DFT results

compound, symmetry, system, method, average volume per atom [Å³/atom], observed
AgBiO3, R-3, -, PET-OMat-S (machine-learned potential), 15, volume = 14.81 Å³/atom (diffraction)
Ti3VSi2Ge2, Pmmm, -1.6% (001) biaxial strain, PBE, 15, -
ZnTe, P63mc, -, PBE, 30, ZnTe (F-43m): volume = 28.22 Å³/atom (diffraction)
rock-salt SnTe, Fm-3m, -2% biaxial strain in the (110) plane, PBEsol, 30, unstrained SnTe (Fm-3m): volume = 31.55 Å³/atom (diffraction)
Na2Ti2Sb2O, I4/mmm, +1.2% (110) biaxial strain, MACE-MPA-0 (machine-learned potential), 21, unstrained Na2Ti2Sb2O (I4/mmm): volume = 20.40 Å³/atom (diffraction)
MgO, P4/mmm, -, rev-vdW-DF2, 16, "MgO (Fm-3m): volume = 9.33 Å³/atom (298 K, diffraction)"
Na3AsSe4, P-421c, at 3 GPa, LDA, 21, -
MnFe2, Cmmm, +0.5% (001) biaxial strain, MEAM (force field), 12, -